Calculated properties

With DFT-LDA, we obtain for tetragonal Pb2Fe2OS2F2 in I4/mmm, #139 ((001)-plane biaxial strain: -3%) a theoretical band gap of 0.00 eV.
Calculations on rhombohedral Ga4BP4Sb in R3m, #160 (pressure: 3 GPa) with LAK yield a theoretical band gap of 0.00 eV.
With HSE06 hybrid DFT, we obtain for chalcopyrite silver gallium telluride (applied [100]–[001] shear of +1.2%) a theoretical band gap of 1.19 eV. As measured, unstrained AgGaTe2 (I-42d) has a band gap of 1.15 eV.
With HSE06 hybrid DFT, we obtain for monoclinic Li3H3I2ClBr3 in Cm, #8 a theoretical band gap of 5.07 eV.
Calculations on CdSiP2 in I-42d (+0.5% uniaxial strain along [100]) with HSE06 hybrid DFT yield a theoretical band gap of 2.00 eV. Experimentally, unstrained CdSiP2 (chalcopyrite, I-42d) has a band gap of 2.15 eV.
Calculations on La2AuAg3 in Pmm2 (at 1 GPa) with DFT-LDA yield a theoretical band gap of 0.00 eV.
Calculations on trigonal InGa3Al2As6 in P3m1, #156 with OFR2 yield a theoretical band gap of 0.46 eV.
With r²SCAN+rVV10+SOC, we obtain for tetragonal ordered GaP0.25As0.5Sb0.25 in I-4, #82 (-3% axial strain in the [110] direction) a theoretical band gap of 0.60 eV.
Calculations on trigonal HfPtSSe3 in P3m1, #156 ((0001)-plane biaxial strain: +3%) with rVV10 yield a theoretical band gap of 0.15 eV.
With GW (G0W0@PBE), we obtain for Cs2NaTlF6 in Fm-3m a theoretical band gap of 6.58 eV.
With HSE03+SOC, we obtain for rock-salt tantalum carbide a theoretical band gap of 0.00 eV.
Calculations on orthorhombic SrScPt2Ga4 in Amm2, #38 with HSE06 hybrid DFT yield a theoretical band gap of 0.00 eV.
Calculations on triclinic ordered Ba0.5Sr0.5Al2O4 in P1, #1 with DFT-LDA yield a theoretical band gap of 4.25 eV.
With GLLB-SC, we obtain for hexagonal TiSn2C3 in P6_3mc, #186 a theoretical band gap of 1.82 eV.
Calculations on YMo2B6 in P6/mmm with HSE06 hybrid DFT yield a theoretical band gap of 0.00 eV.
Calculations on InAl3As2SbP in Pm (on the lattice of InGa3As2SbP) with DFT-LDA yield a theoretical band gap of 0.61 eV.
With r2SCAN meta-GGA, we obtain for Pb4AsI5 in C2/m a theoretical band gap of 1.09 eV.
Calculations on hexagonal CaNiCuSi in P-6m2, #187 with HSE06 hybrid DFT yield a theoretical band gap of 0.00 eV.
With r²SCANh, we obtain for Pb2Sn3HgSe6 in Cm a theoretical band gap of 0.89 eV.
Calculations on rhombohedral MgY2HfO6 in R3, #146 with HSE06 hybrid DFT yield a theoretical band gap of 6.44 eV.
Calculations on Mn2FeCoAl8 in I4/mmm with SOGGA yield a theoretical band gap of 0.00 eV.
With HSE06 hybrid DFT, we obtain for rhombohedral ordered ZnS0.5Se0.5 in R3m, #160 ((0001)-plane biaxial strain: -1%) a theoretical band gap of 2.64 eV.
Calculations on trigonal In2GaTe2Se in P-3m1, #164 ((11-20)-plane biaxial strain: +3%) with HSEsol yield a theoretical band gap of 0.00 eV.
With MS-PBEl, we obtain for trigonal ZrTi2SSe5 in P3m1, #156 a theoretical band gap of 0.00 eV.